We ran r2SCAN meta-GGA on MoAl3B8 (#166) and found that its density is 4.22 g/cm³, its energy above competing phases is 34 meV/atom and its states at Fermi level is 0.20 per eV per atom. We ran r2SCAN meta-GGA on URuGe (#62) (no spin) and found that its volume is 18.7 Å³ per atom. We ran PBEsol with the coupling to phonons on RaAu (#63) and found that its Sommerfeld coefficient γ is 3.73 mJ/(mol K²). We ran r2SCAN meta-GGA on NdLuO2Br2 (#129) and found that its formation energy is -3.13 eV per atom. We ran r2SCAN meta-GGA on Li3VS4 (#121) and found that its static dielectric constant is 8.7. We ran HSE06 hybrid DFT on CaSnP2Se6 (#7) and found that its theoretical least direct gap is 2.43 eV. When 4H-SnS2 (P63mc) is calculated with r2SCAN, static, by perturbation theory, the largest static d for like polarisations is 11.13 pm/V and the powder-averaged static d is 9.35 pm/V. We ran r2SCAN meta-GGA on NiRuBeSi (#216) and found that its phonon-limited resistivity at 300 K is 12.3 μΩ cm. We ran r2SCAN+rVV10 on LiBe2F5 (C2) (remark: without LO-TO splitting) and found that its highest zone-center phonon is 1003 cm⁻¹. When rock-salt HfN is calculated with GGA-PBEsol, the coherence length without defects is 122 nm, the product of λ and the phonons' mean square energy is 1095 meV², the spread of the superconducting gap over the Fermi surface is 44 %, the London penetration depth without defects is 28 nm and the logarithmic mean energy of the phonons that couple is 25.7 meV. We ran Boltzmann transport at a constant relaxation time (r2SCAN's bands fitted to HSE06's, with spin-orbit coupling) on YCuTe2 (P3m1) (temperature: 600, bands: hse06, doping: 20) and found that its Seebeck coefficient with 10²⁰ holes per cm³ at 600 K from the bands alone is 128 μV/K, its conductivity mass with 10²⁰ holes per cm³ at 600 K is 0.39 mₑ, its complexity factor with 10²⁰ holes per cm³ at 600 K is 1.6, its peak power factor with holes at 600 K for 10 fs is 12.1 μW/(cm K²), its peak power factor with holes at 600 K for 10 fs along the best axis is 12.7 μW/(cm K²) and its ratio of the best axis's peak power factor with holes at 600 K to the worst axis's at that doping is 1.1. We ran the Wannier-Mott model (on r2SCAN's masses and permittivity) on SbSeBr (#156) and found that its radius of the exciton by the Wannier-Mott model is 14.8 Å and its binding energy of the exciton by the Wannier-Mott model is 0.054 eV. We ran r2SCAN, of the electrons alone, at long wavelengths on Na2HfF6 (#15) and found that its refractive index is 1.473 and its birefringence is 0.035. When SrMg2Cl6 (#162) is calculated with DFT-LDA, the reflectance at 58.4 nm by TDDFT is 4.5 %, the reflectance at 30.4 nm by TDDFT is 0.36 %, the depth of absorption at 58.4 nm by TDDFT is 14.2 nm, the depth of absorption at 30.4 nm by TDDFT is 128.3 nm and the depth of absorption at 30.4 nm over that at 58.4 nm is 9.0. When KPdH2 (P4/mmm) is calculated with r2SCAN+rVV10, from the Fermi surface, the mean plasma frequency is 5.17 eV. When Cd(NO3)Br (#7) is calculated with DD-r2SCANH with spin-orbit coupling, the theoretical band gap is 5.84 eV. We ran r2SCAN with independent particles and HSE06's gap, at long wavelengths on Sr8Al12O21Te2 (Pm) and found that its long-wave birefringence by independent particles is 0.034 and its long-wave refractive index by independent particles is 1.81. When HfS2 (#227) is calculated with r2SCAN+rVV10, the volume is 22.6 Å³ per atom. We ran r2SCAN+rVV10 on CsGeClF2 (#11) and found that its volume is 25.0 Å³ per atom. When CdSbS2Br (#12) is calculated with r2SCAN+rVV10, the volume is 24.5 Å³ per atom. Experimentally, CdSbS2Br (C2/m) has a volume of 24.56 Å³/atom (293 K, diffraction). When Rb2AgPdI5 (#123) is calculated with r2SCAN+rVV10, averaged at 300 K, the mean hole mass is 0.33 mₑ. We ran r2SCAN+D4 on ScTi2S4Cl3 (#147) and found that its density is 2.59 g/cm³ and its energy above competing phases is 28 meV/atom. When KPbLaCl6 (#174) is calculated with HSE06 hybrid DFT, the theoretical band gap is 5.24 eV. We ran linear response in PBEsol on Ir4GaGe3 (#6) and found that its electron-phonon coupling λ is 0.57.